Q: What does HSE06@PBE give for ordered GeS₀.₅Se₀.₅ (Pmc2₁, No. 26)?
A: The calculated minimum direct band gap is 1.717 eV.
When GeS0.5Se0.5 (alloy, Pnma) is measured, the smallest direct gap is 1.38 eV (polarised absorption and photoreflectance).

Task: estimate the DFT-PBE result for the (100) face of Ag₂S (Cmcm, No. 63) (thickness t = 7.0 Å).
Answer: valence band maximum below the vacuum level 5.03 eV

Q: What does DFT (LDA) give for the (11-20) surface of ScAlO3 (R3c) (10.2 Å film)?
A: The valence band maximum below the vacuum level is 7.04 eV.

Q: What does DFT-r2SCAN give for VCrF₆ (R3̄, No. 148)?
A: The theoretical density is 3.789 g/cm^3, the mean nearest-neighbour distance is 1.919 Å, the cell length a is 4.955 Å, the lattice parameter c is 13.41 Å, the V–neighbour distance averaged over the 6 closest atoms is 1.938 Å and the Cr–neighbour distance averaged over the 6 closest atoms is 1.916 Å.

Q: What does DFT-PBE give for the (010) surface of orthorhombic BaCl2 (Pnma) (9.4 Å film)?
A: The valence band maximum below the vacuum level is 6.86 eV.

Task: estimate the DFT (LDA) result for a freestanding sheet of HfSnSe₄ (P2/m, No. 10) (1L).
Answer: D(E) averaged from about 0.2 eV below to about 0.2 eV above EF 0.230 states/eV per atom

Q: What does mBJ give for CaCdSn₂O₆ (R3, No. 146)?
A: The hole effective mass mh* harmonically averaged over directions is 2.568 mₑ.

Task: estimate the vdW-DF result for the (112̄0) face of SiC (P6̄m2, No. 187) (thickness t = 10.8 Å).
Answer: electron affinity (EA) 4.31 eV
In the lab, SiC (4H, P63mc) shows an electron affinity of 3.55 eV.

Q: What does DFT-PBE give for HfSiSn₂O₈ (Immm, No. 71)?
A: The formation energy per atom is -2.26 eV per atom.

Task: estimate the DFT-PBEsol result for ScInAlGaO₆ (R3, No. 146).
Answer: electron band mass 0.33 mₑ

Task: estimate the DFT-PBEsol result for the (112̄0) face of LaYO₃ (P3m1, No. 156) (thickness t = 7.6 Å).
Answer: electron affinity (EA) 1.33 eV

Q: What does DFT-r2SCAN give for a Hf atom occupying a Ti lattice site (Hf_Ti) (next to 10 Si) in ordered TiGe₀.₂₅Si₁.₇₅ (C2, No. 5) (8.33% Hf doping)?
A: The cell length a is 4.839 Å, the length of lattice vector b is 8.315 Å, the lattice parameter c is 8.586 Å, the mean dopant-site bond length (CN = 10) is 2.741 Å and the volume change per atom is 1.309 %.

Q: What does PET-OMAD-S (machine-learned potential) give for ordered GaAs₀.₇₅P₀.₂₅ (P4̄3m, No. 215)?
A: The VRH shear modulus G is 38.76 GPa, the Hill Young's modulus EH is 97.45 GPa, the ΔE_mix vs. F4̄3m GaP and F4̄3m GaAs is 4.363 meV atom⁻¹, the νH is 0.257, the empirical-model Hv is 5.853 GPa and the polycrystalline P-wave velocity is 4.850 km/s.

Task: estimate the DFT-PBE result for a neutral B monovacancy (V_B) in MnB₂ (P6/mmm, No. 191) (24-atom host supercell, B-rich regime) (remark: not the ground state).
Answer: formation energy 0.44 eV

Task: estimate the DFT-r2SCAN result for the (001) face of B20 CoSi (thickness t = 13.2 Å).
Answer: surface energy per unit area 2.11 J m⁻²

Task: estimate the DFT (LDA) result for the (010) face of MoGeSi (Fdd2, No. 43) (thickness t = 4.4 Å).
Answer: D(E) averaged from about 0.2 eV below to about 0.2 eV above EF 0.824 states/eV per atom

Q: What does DFT-r2SCAN give for the (100) face of ordered Ga₀.₅Al₀.₅As (Pmn2₁, No. 31) (thickness t = 10.1 Å)?
A: The calculated minimum direct band gap is 1.133 eV.

Task: estimate the PBEsol+D3 result for the (101̄0) face of Ga₅AlN₆ (P31m, No. 157) (thickness t = 14.4 Å).
Answer: calculated band gap 1.99 eV

Task: estimate the r2SCAN+rVV10 result for a neutral H monovacancy (V_H) in γ-HMnO₂ (32-site supercell, all Δμ = 0 relative to the elemental phases) (remark: doubtful: it includes the strain energy of another functional's geometry).
Answer: formation energy 1.58 eV

Task: estimate the DFT-PBE result for a neutral Y monovacancy (V_Y) in cubic Laves phase YRh₂ (24-atom host supercell, Rh-rich regime) (remark: doubtful: it includes the strain energy of another functional's geometry).
Answer: formation energy 0.52 eV

Q: What does DFT-r2SCAN give for a neutral Cu monovacancy (V_Cu) in cuprite (Cu₂O) (24-atom host supercell, O-rich regime) (remark: doubtful: it includes the strain energy of another functional's geometry)?
A: The formation energy is 0.11 eV.

Q: What does DFT-HSE06 give for a neutral P interstitial in GaAl5P3As3 (P3m1) (48-atom cell)?
A: The calculated energy of the lowest unoccupied state relative to the highest occupied state is 0.000 eV.

Q: What does PBE+D3(BJ) give for the (010) face of GeSiN₂O (Cc, No. 9) (thickness t = 11.2 Å) (remark: doubtful: it includes the strain energy of another functional's geometry)?
A: The surface energy per unit area is 1.96 J m⁻².

Task: estimate the DFT-r2SCAN result for the (010) surface of NiCuAl (Imm2) (6.6 Å film) (remark: doubtful: it includes the strain energy of another functional's geometry).
Answer: surface energy per unit area 2.07 J m⁻²